First-principles data

compound & symmetry & system & functional & remark & result & expt. \\
\hline
Pb4SSe2Te & F222 & - & r²SCAN & - & lattice constant a 8.825 Å; lattice constant b 8.826 Å; lattice constant c 12.44 Å; density 7.859 g/cm³; mean distance to the nearest neighbour 3.038 Å & - \\
SrCuFe$_{2}$F$_{8}$ & Cmmm, No. 65 & - & r²SCAN & - & lattice constant a 7.062 Å; lattice constant b 7.169 Å; lattice constant c 6.450 Å; density 4.219 g/cm³; mean distance to the nearest neighbour 2.041 Å & - \\
FeCo$_{2}$Ga & Fm$\bar{3}$m, No. 225 & - & r²SCAN & - & lattice constant a 5.671 Å; density 8.864 g/cm³; mean distance to the nearest neighbour 2.456 Å & a = 5.737 Å (diffraction) \\
Pt3AgCu4 & Pmm2 & -3% uniaxial strain along [010] & r²SCAN & - & lattice constant a 2.737 Å; lattice constant b 7.310 Å; lattice constant c 5.479 Å; density 14.35 g/cm³; mean distance to the nearest neighbour 2.592 Å; shortest distance from Cu to its first shell of neighbours 2.574 Å & - \\
Ba$_{2}$CuNi$_{3}$P$_{8}$ & P$\bar{4}$m2, No. 115 & -2.4% uniaxial deformation along [110] & r²SCAN & - & lattice constant a 6.492 Å; lattice constant c 5.864 Å; density 5.123 g/cm³; mean distance to the nearest neighbour 2.361 Å; shortest distance from Cu to its first shell of neighbours 2.285 Å; longest distance from Cu to its first shell of neighbours 2.285 Å & - \\
BaTl$_{2}$O$_{4}$ & Cmcm, No. 63 & - & r²SCAN & - & lattice constant a 3.537 Å; lattice constant b 11.41 Å; lattice constant c 10.95 Å; density 9.172 g/cm³; mean distance to the nearest neighbour 2.275 Å; shortest distance from Ba to its first shell of neighbours 2.635 Å & - \\
Cs$_{2}$KV$_{2}$F$_{9}$ & P6$_{3}$/mmc, No. 194 & - & PBE+U & - & lattice constant a 6.272 Å; lattice constant c 15.51 Å & - \\
LaNiGa$_{3}$ & I4mm, No. 107 & - & r²SCAN & - & lattice constant a 4.275 Å; lattice constant c 10.23 Å; density 7.228 g/cm³; mean distance to the nearest neighbour 2.537 Å; shortest distance from Ga to its first shell of neighbours 2.362 Å; longest distance from Ga to its first shell of neighbours 2.401 Å & - \\
In$_{6}$NSb$_{2}$PAs$_{2}$ & Cm, No. 8 & - & r²SCAN & - & lattice constant a 15.95 Å; lattice constant b 4.242 Å; lattice constant c 10.12 Å; density 5.686 g/cm³; mean distance to the nearest neighbour 2.508 Å; β of the conventional cell 105.8 ° & - \\
monoclinic benzene (C$_{6}$H$_{6}$) & - & at 3 GPa & HSE06+D3 & - & lattice constant a 5.262 Å; lattice constant b 5.227 Å; lattice constant c 7.314 Å; density 1.368 g/cm³; mean distance to the nearest neighbour 1.080 Å; shortest distance from C to its first shell of neighbours 1.080 Å & - \\
ordered Mg$_{0.5}$Zn$_{0.5}$S$_{0.5}$Se$_{0.5}$ & P2/m, No. 10 & - & r²SCAN & - & lattice constant a 6.454 Å; lattice constant b 3.720 Å; lattice constant c 6.461 Å; density 4.560 g/cm³; mean distance to the nearest neighbour 2.608 Å; β of the conventional cell 109.6 ° & - \\
MgPdAu$_{6}$ & I4/mmm, No. 139 & - & r²SCAN & doubtful: two programs disagree under PBEsol & lattice constant a 4.043 Å & - \\
Ca2Nb2SnGe & Cmcm & +0.5% uniaxial strain along [010] & r²SCAN & - & lattice constant a 5.829 Å; lattice constant b 16.69 Å; lattice constant c 5.822 Å; density 5.363 g/cm³; mean distance to the nearest neighbour 2.902 Å; shortest distance from Sn to its first shell of neighbours 2.930 Å & - \\
V3Cr3Ge2 & R32 & - & r²SCAN & - & lattice constant a 6.545 Å; lattice constant c 8.031 Å; density 7.591 g/cm³; mean distance to the nearest neighbour 2.382 Å & - \\
Rb$_{2}$AgCrI$_{6}$ & P$\bar{3}$m1, No. 164 & ferromagnetic (0001) planes stacked antiferromagnetically & r²SCAN & - & lattice constant a 8.077 Å; lattice constant c 7.178 Å; density 4.473 g/cm³; mean distance to the nearest neighbour 3.021 Å & - \\
ordered CuInSe$_{1.75}$S$_{0.25}$ & Imm2, No. 44 & -3.6% uniaxial deformation along [010] & r²SCAN & - & lattice constant a 8.192 Å; lattice constant b 7.908 Å; lattice constant c 11.76 Å; density 5.658 g/cm³; mean distance to the nearest neighbour 2.421 Å; shortest distance from In to its first shell of neighbours 2.531 Å & - \\
Cu$_{6}$ZnO$_{8}$ & Fm$\bar{3}$m, No. 225 & -0.5% uniaxial deformation along [111] & r²SCAN & - & lattice constant a 9.021 Å; density 5.200 g/cm³; mean distance to the nearest neighbour 1.902 Å; shortest distance from Cu to its first shell of neighbours 1.880 Å; longest distance from Cu to its first shell of neighbours 1.887 Å; mean transverse strain 0.202 % & - \\
wurtzstannite CZGS & - & +0.8% uniaxial deformation along [010] & r²SCAN & - & lattice constant a 7.392 Å; lattice constant b 6.531 Å; lattice constant c 6.161 Å; density 4.393 g/cm³; mean distance to the nearest neighbour 2.266 Å; shortest distance from Cu to its first shell of neighbours 2.277 Å & Cu2ZnGeS4 (Pmn21): a = 7.509, b = 6.479, c = 6.192 Å (powder, on the paper's own axes); unstrained Cu2ZnGeS4 (orthorhombic wurtz-stannite, Pmn21): density 4.35 g/cm³ (calculated from X-ray cell) \\
HfNbMo$_{2}$N$_{4}$ & P3m1, No. 156 & - & GGA-PBEsol & - & lattice constant a 2.959 Å; lattice constant c 10.90 Å; density 10.43 g/cm³; mean distance to the nearest neighbour 2.155 Å & - \\
TaMo2 & Fd-3m & - & r²SCAN & - & lattice constant a 7.407 Å; density 12.19 g/cm³; mean distance to the nearest neighbour 2.769 Å & - \\
C$_{6}$H$_{16}$O$_{14}$ & P$\bar{1}$, No. 2 & -0.5% equibiaxial strain in (001) & rVV10 & - & lattice constant a 6.105 Å; lattice constant b 6.909 Å; lattice constant c 7.296 Å; density 1.968 g/cm³; mean distance to the nearest neighbour 1.063 Å; shortest distance from H to its first shell of neighbours 0.984 Å & - \\
cubic SrHfO3 & Pm-3m & started as Pm-3m & GGA-PBEsol & - & lattice constant a 4.096 Å; density 7.591 g/cm³; mean distance to the nearest neighbour 2.218 Å; shortest distance from Hf to another atom 2.048 Å & a = 4.08 Å (E2_1 (perovskite type), listed as cubic, diffraction); SrHfO3 (perovskite): density 7.74 g/cm³ (from unit-cell volume) \\
Pd$_{3}$Si$_{4}$ & C2/m, No. 12 & +3% equibiaxial strain in (100) & r²SCAN & - & lattice constant a 11.59 Å; lattice constant b 3.781 Å; lattice constant c 5.205 Å; density 6.320 g/cm³; mean distance to the nearest neighbour 2.445 Å; shortest distance from Pd to its first shell of neighbours 2.443 Å & - \\
TaFe$_{4}$Zn & F$\bar{4}$3m, No. 216 & - & r²SCAN & - & lattice constant a 6.734 Å; density 10.22 g/cm³; mean distance to the nearest neighbour 2.510 Å & - \\
C7H7BrN2S & P-1 & - & HSE06+D3 & - & lattice constant a 5.385 Å; lattice constant b 8.519 Å; lattice constant c 9.714 Å; density 1.778 g/cm³; mean distance to the nearest neighbour 1.190 Å; shortest distance from Br to its first shell of neighbours 1.887 Å & a = 5.531, b = 8.532, c = 9.425 Å (single crystal, 100 K, single-crystal X-ray diffraction, on the paper's own axes) \\
AgH$_{2}$OCl & Pmma, No. 51 & +1% equibiaxial strain in (001) & r²SCAN & - & lattice constant a 6.237 Å; lattice constant b 4.114 Å; lattice constant c 5.429 Å; density 3.846 g/cm³; mean distance to the nearest neighbour 1.528 Å; shortest distance from Cl to its first shell of neighbours 2.225 Å & - \\
ordered SnS$_{1.2}$Te$_{0.8}$ & P3m1, No. 156 & +0.8% equibiaxial strain in (0001) & r2SCAN+D3(BJ) & - & lattice constant a 3.861 Å; lattice constant c 31.10 Å; density 5.361 g/cm³; mean distance to the nearest neighbour 2.704 Å; shortest distance from Te to its first shell of neighbours 2.885 Å; longest distance from Te to its first shell of neighbours 2.894 Å & - \\
C4H4GaI3N2 & P-1 & - & r2SCAN+D3(BJ) & - & lattice constant a 7.195 Å; lattice constant b 9.364 Å; lattice constant c 9.439 Å; density 3.229 g/cm³; mean distance to the nearest neighbour 1.495 Å; shortest distance from H to its first shell of neighbours 1.082 Å & a = 7.149, b = 9.399, c = 9.517 Å (single crystal, 123 K, single-crystal X-ray diffraction, on the paper's own axes) \\
monoclinic CBr4 & C2/c & at 6 GPa & r2SCAN+D3(BJ) & - & lattice constant a 19.39 Å; lattice constant b 10.70 Å; lattice constant c 18.98 Å; density 4.869 g/cm³; mean distance to the nearest neighbour 1.927 Å; shortest distance from C to its first shell of neighbours 1.921 Å & CBr4 (C2/c) at ambient pressure: density 3.42 g/cm³ \\
β-NaFeO2-type zinc germanium dinitride & - & - & r²SCAN & - & lattice constant a 5.453 Å; lattice constant b 6.434 Å; lattice constant c 5.193 Å; density 6.052 g/cm³; mean distance to the nearest neighbour 1.900 Å & a = 6.44, b = 5.467, c = 5.191 Å (ordered orthorhombic, wurtzite-derived, Pna21 setting, x-ray diffraction, on the paper's own axes) \\
CN6O & Pnma & - & r2SCAN+D3(BJ) & - & lattice constant a 5.371 Å; lattice constant b 5.507 Å; lattice constant c 13.85 Å; density 1.817 g/cm³; mean distance to the nearest neighbour 1.180 Å; shortest distance from O to its first shell of neighbours 1.217 Å & a = 5.431, b = 5.797, c = 13.8 Å (150 K, diffraction, on the paper's own axes) \\
calcium tin oxide & R$\bar{3}$, No. 148 & - & r²SCAN & - & lattice constant a 5.515 Å; lattice constant c 15.34 Å; density 5.099 g/cm³; mean distance to the nearest neighbour 2.107 Å & a = 5.487, c = 15.287 Å (diffraction); CaSnO3 (perovskite type, Pnma): density 5.572 g/cm³ (X-ray cell volume) \\